[PBEsol] Ag4Cs2BrCl5 in Amm2: mean atomic volume = 29.9 Å^3/atom
[TM] PdLa in P2_1/m: mean atomic volume = 25.0 Å^3/atom
[PET-OMAD-S (machine-learned potential)] SnAu6In2Sr4Ge7 in I-42m: mean atomic volume = 22.0 Å^3/atom
[r2SCAN] NiMg2Te3 in P6_322 (remark: not the ground state; doubtful): mean atomic volume = 23.8 Å^3/atom
[PBEsol] MgHf4In5 in P4/mmm: mean atomic volume = 21.0 Å^3/atom
[HSE06] Pb4Sn2Mg2Te3S5 in P1: mean atomic volume = 29.3 Å^3/atom
[MACE-MPA-0+D3(BJ) (machine-learned potential)] ZrTeSe4 in C2/m: mean atomic volume = 26.0 Å^3/atom
[Stillinger-Weber (force field)] Hg3STe2 in Cm: mean atomic volume = 30.5 Å^3/atom
[r2SCAN] Ni3Si4 in C2/m: mean atomic volume = 12.5 Å^3/atom
[r2SCAN] Zr4CoNi3Bi4 in P-43m: mean atomic volume = 20.1 Å^3/atom
[PBEsol] α-UNa2O4: mean atomic volume = 13.8 Å^3/atom [experimental value: UNa2O4 (Pccn): volume 14.49 Å³/atom (diffraction)]
[r²SCAN+rVV10] Zr5FeZn4 in P4/mmm: mean atomic volume = 17.8 Å^3/atom